At the HSE06 hybrid DFT level, an atomically thin sheet of PtSnS4 shows an ionization potential (IP) of 6.75 eV. Experimentally, LaB6 (Pm-3m) has a formation enthalpy of -400.4 kJ/mol, or -0.5928 eV/atom (298 K, solution calorimetry in Pt). At the PET-OMat-S (machine-learned potential) level, lanthanum hexaboride (LaB6) (#221) shows a formation energy from the elements of -0.55 eV atom⁻¹. According to MACE-MPA-0 (machine-learned potential), MoMnCS (#187) has a formation energy from the elements of -0.17 eV atom⁻¹. According to r2SCAN meta-GGA, barium ferroniobate (Ba2FeNbO6) (#123) (ordered, space group P4/mmm, 67% unlike pairs) has a theoretical E_gap of 0.20 eV. According to DFT (PBE), CsCl-type lithium auride (#221) has a DOS within ~0.2 eV of E_F of 0.240 states/eV per atom. At the TPSS level, ordered Sn0.25Si0.75O2 (#143) shows a theoretical E_gap of 3.69 eV. At the r2SCAN meta-GGA level, a sheet of BiScSeTe2 shows an EA of 4.64 eV. At the rVV10 level, GeBi3SbTe7 (P3m1) shows a bulk modulus of 36 GPa. At the DFT (PBEsol) level, lead(II) zirconate (PbZrO3) (#99) shows a lowest optical phonon frequency at Γ (imaginary shown as negative) of -60.31 cm⁻¹. According to revPBE+D3, InGaPSb (#160) (+1.6% uniaxial deformation along [0001]) has an elastic strain energy of 2.213 meV atom⁻¹ and a uniaxial stress (tension positive) of 1.638 GPa. At the HSEsol level, copper difluoride (CuF2) (#61) (-0.5% uniaxial deformation along [100]) shows a theoretical E_gap of 4.75 eV. At the r2SCAN meta-GGA level, Ge3Ga2Te6 (R3m) (+2% biaxial strain in the (0001) plane) shows a DOS within ~0.4 eV of E_F of 0.303 states/eV per atom. According to DFT (PBEsol), PbSi6C7 (#160) (-1.5% biaxial (0001) strain at constant perpendicular cell length) has a mean nearest-neighbour (NN) spacing of 1.891 Å, a d_min(Si–first shell) of 1.825 Å and a distance from Si to its farthest first-shell neighbor of 1.904 Å. According to DFT (PBE), GeSi2O6 (C2) (+3.6% biaxial strain in the (010) plane, other dimensions held) has an elastic strain energy of 10.55 meV atom⁻¹ and an average of the two in-plane principal stresses (tension taken as positive) of 3.479 GPa. As measured, Mg0.5Zn0.5O (alloy, P63mc) has a band gap of 4.5 eV (film). According to HSE06@PBE, ordered Mg0.5Zn0.5O (#156) (-3% uniaxial deformation along [0001]) has a theoretical smallest direct gap of 3.530 eV. At the r2SCAN meta-GGA level, NbTaK2O6 (#99) shows a volume per atom of 12.8 Å³ per atom. According to rev-vdW-DF2, Zr3Hf2S7Se3 (#156) (+3% biaxial (0001) strain at constant perpendicular cell length) has a theoretical smallest direct gap of 0.993 eV. At the PET-OMat-S (machine-learned potential) level, Y2SbBi (#166) shows a lowest optical phonon frequency at Γ (imaginary shown as negative) of 96.11 cm⁻¹. According to PBE+D3(BJ), ε-indium(II) selenide (#187) (+2% biaxial (0001) strain at constant perpendicular cell length) has an elastic strain energy of 5.099 meV atom⁻¹ and an average of the two in-plane principal stresses (tension taken as positive) of 1.594 GPa. According to DFT-LDA, TiWO5 (I4mm) has an a-axis length of 5.103 Å, a c-axis lattice parameter of 9.188 Å, a D_calc of 4.327 g/cm3, a d_min(Ti–first shell) of 1.849 Å and a distance from Ti to its farthest first-shell neighbor of 1.873 Å. According to DFT (PBE), MnTiBa2O6 (#225) (remark: not the ground state) has a total magnetic moment per atom of 0.30 Bohr magnetons per atom. At the DFT-LDA level, ordered Zr0.5Ti0.5Te2 (#164) shows a DOS within ~0.2 eV of E_F of 0.417 states/eV per atom. According to DFT-LDA, ZnAc2Ge (#225) has a formation energy from the elements of -0.42 eV atom⁻¹. According to r2SCAN meta-GGA, NiCoGe2 (#26) has a DOS within ~0.2 eV of E_F of 0.274 states/eV per atom. According to DFT (PBEsol), SnCo3PtS2 (#166) (-0.8% uniaxial deformation along [0001]) (remark: doubtful) has a DOS within ~0.2 eV of E_F of 0.853 states/eV per atom and a DOS spin polarization near E_F of -7.06 %. At the PW91 level, MgCu2-type SrAl2 (Fd-3m) (remark: without LO-TO splitting) shows a highest phonon wavenumber at q = 0 (without LO–TO splitting) of 285 cm⁻¹. According to DFT (PBE), CuFe5Se6 (#148) (under biaxial strain of +0.5% in the (0001) plane) has an out-of-plane strain normal to (0001) of -0.230 %. At the MACE-MPA-0 (machine-learned potential) level, TaRu2Ag (Fm-3m) shows an isotropic shear modulus μ (Hill approximation) of 64.19 GPa, an E_Hill of 175.5 GPa, an elastic modulus C11 of 277.8 GPa, an elastic modulus C12 of 192.2 GPa, an elastic modulus C44 of 84.21 GPa and a Voigt-Reuss-Hill Poisson ratio ν_VRH of 0.367. Experimentally, unstrained SnPt (P63/mmc) has a volume of 19.78 Å³/atom (diffraction). According to MACE-MPA-0 (machine-learned potential), NiAs-type SnPt (-1% uniaxial deformation along [1-100]) has a volume per atom of 20.9 Å³ per atom. At the DFT (PBE) level, PtCo3Si4 (#146) shows a formation energy from the elements of -0.43 eV atom⁻¹. Experimentally, PbGeO3 (Pm-3m) has a bulk modulus of 196 GPa (powder, Birch-Murnaghan fit to diamond-anvil-cell P-V data). At the r2SCAN+rVV10 level, lead metagermanate (PbGeO3) (#63) shows a bulk modulus of 123 GPa. According to DFT (PBEsol), SiGeP2O (#4) has a volume per atom of 18.6 Å³ per atom.